| compound | symmetry | system | method | calculated lowest direct bandgap [eV] | experiment |
|---|---|---|---|---|---|
| Sc₅InN₆ | P-6m2 | - | DFT (LDA) | 1.367 | - |
| SnAl₂SrO₆ | I-42m | - | DFT-PBEsol | 0.938 | - |
| Mo₃WS₈ | Imm2 | - | DFT (LDA) | 1.515 | - |
| cubic TiBaO₃ | Pm-3m | - | GW (G0W0 from PBE) | 3.114 | band gap = 3.41 eV (thermal gap from high-temperature equilibrium conductivity (above 600 C), conductivity minimum vs PO2) |
| ZnO | P6₃/mmc | - | HSE06@PBE | 2.369 | ZnO (wurtzite, P63mc): band gap = 3.2 eV |
| Zn₃HgCd₂S₆ | P3m1 | fixed Mg₂HgZn₃S₆ cell | HSE06@PBE | 1.929 | - |
| Na3CaLaSe4 | P-43m | - | DFT-PBE | 2.558 | - |
| ZrHfO₄ | Pmmn | - | HSE06@PBE | 6.279 | - |
| SnScSbS₄ | - | two-dimensional structure | HSEsol | 1.330 | - |
| InSbTe₃ | - | two-dimensional structure, fixed BiSbTe₃ cell | DFT-HSE06 | 1.444 | - |
| TaO₂F | P4₂/mmc | (100)-plane biaxial strain: -0.8% | HSE06@PBE | 4.428 | unstrained TaO2F (Pm-3m): optical gap = 4.1 eV (powder, diffuse reflectance) |
| TaBiSn₂O₆ | R-3 | fixed Pb₂BiTaO₆ cell | PBE0@PBE | 3.792 | - |
| SnSiO₄ | P2₁/c | - | DFT-PBEsol | 1.817 | - |
| SiO₂ | C2/c | - | HSE06@PBE | 7.627 | SiO2 (P42/mnm): optical gap = 8.75 eV (single crystal, 290 K, optical absorption threshold) |
| BiSb₃STe₂Se₃ | Cm | - | HSE03 | 0.694 | - |
| MgSn₂O₃ | P4/nmm | - | DFT (LDA) | 1.479 | - |
| Cs2LiBiCl6 | Fm-3m | - | HSE06@PBE | 4.962 | - |
| WMoSe4 | P-6m2 | - | LDA (VWN) | 1.340 | WMoSe4 (alloy, P63/mmc): smallest direct gap = 1.56 eV (optical absorption at room temperature) |
| Pb₂Sc₂S₅ | - | two-dimensional structure | DFT-PBEsol | 1.377 | - |
| anatase TiO2 | I41/amd | - | r2SCANh | 3.669 | smallest direct gap = 3.5 eV (anatase) |
| rutile HfO₂ | P4₂/mnm | uniaxial strain ∥ [100]: -3%, transverse dimensions constant | DFT-HSE06 | 5.833 | unstrained HfO2 (monoclinic, P21/c): smallest direct gap = 5.61 eV (powder, 300 K, diffuse reflectance) |
| SnPbO₂ | R3m | - | DFT-PBE | 1.315 | - |
| TiHfO₄ | P-4m2 | - | GW (G0W0 from PBE) | 3.918 | - |
| tetragonal GeO₂ | - | under 6 GPa pressure | vdW-DF-cx | 1.146 | GeO2 (rutile, P42/mnm) at ambient pressure: band gap = 4.68 eV |
| AlGaAsSb | R3m | - | PBE0@PBE | 1.446 | - |
| AlGa₂InSb₄ | Pmm2 | -1.5% [100] uniaxial strain | DFT-r2SCAN | 0.526 | - |
| Zn₂Be₂STe₃ | Cm | (001)-plane biaxial strain: +3% | DFT-PBE | 1.224 | - |
| Ga₂La₃Lu₃O₁₀ | Fmm2 | fixed Eu₃La₃Ga₂O₁₀ cell | DFT-HSE06 | 1.689 | - |
| AuRbC₂N₂ | R-3 | (0001)-plane biaxial strain: +0.8% | PBEsol+D3(BJ) | 3.353 | - |
| YKF₄ | R-3m | - | HSE06@PBE | 9.443 | - |
| Al₂In₂ScN₅ | R3m | - | MS2 | 1.225 | - |
| Y₂Cs₂S₃O | Pm | - | DFT-r2SCAN | 2.395 | - |